formula & symmetry & case & theory & volume [Å³ per atom] & measured \\
\hline
Cd$_{4}$SnS$_{5}$ & Imm2, #44 & - & HSE06 & 27.0 & - \\
CeMnSi & P4/nmm, #129 & - & HSEsol & 17.6 & - \\
GaSeF & R3m, #160 & P = 6 GPa & PET-OMAD-S+D3(BJ) (machine-learned potential) & 18.0 & - \\
InAl$_{2}$BN$_{4}$ & P-42m, #111 & uniaxial strain ε = +3.6% along [001] & PBEsol & 10.4 & - \\
WOI$_{4}$ & P-1, #2 & - & vdW-DF2 & 35.3 & - \\
B$_{3}$As$_{2}$Sb & I-4m2, #119 & (001) in-plane biaxial strain of +2% & WC & 15.4 & - \\
Pt$_{2}$AgCu$_{5}$ & P4/mmm, #123 & - & r2SCAN & 13.2 & - \\
GaB$_{3}$Sb$_{2}$As$_{2}$ & Cm, #8 & - & r2SCAN & 18.0 & - \\
CdCN$_{2}$ & I-4m2, #119 & - & rev-vdW-DF2 & 17.1 & CdCN2 (R-3m): volume 13.10 Å³/atom (diffraction) \\
GeSe$_{2}$ & P4$_{2}$/mnm, #136 & - & r2SCAN & 23.8 & - \\
Mg$_{3}$CdZn$_{2}$Se$_{6}$ & P1, #1 & - & vdW-DF2 & 27.7 & - \\
AsP & P-3m1 & at 4 GPa & r2SCAN+D3(BJ) & 19.7 & - \\